Simulation summary

SrV2P4O14 (P-1), Cl substituting for O (site 5 of 7), 1 in 28; hybrid DFT (HSE06) (remark: doubtful); computed widest gap near the Fermi level: 1.512 eV
wadsleyite (Mg2SiO4) (Imma), Ag substituting for Si, 1 in 8; DD-r²SCANH; computed widest gap near the Fermi level: 3.771 eV; computed gap between filled and empty levels: 3.515 eV; net spin moment of the cell: 3 μB; largest spin moment on one atom: 0.668 μB; vs lab value: undoped Mg2SiO4 (forsterite, Pnma): band gap = 8.4 eV (single crystal)
In₇NP₃As₃ (Imm2); PBE0; computed widest gap near the Fermi level: 0.957 eV; computed gap between filled and empty levels: 0.957 eV
B₃Si (Imma), chlorine substitutional on boron (ClB) (site 2 of 4), sublattice concentration 1/48; DFT (PBEsol); computed widest gap near the Fermi level: 0.476 eV; computed gap between filled and empty levels: 0.245 eV; vs lab value: undoped B3Si (Imma): band gap = 2.0 eV (diffuse reflectance)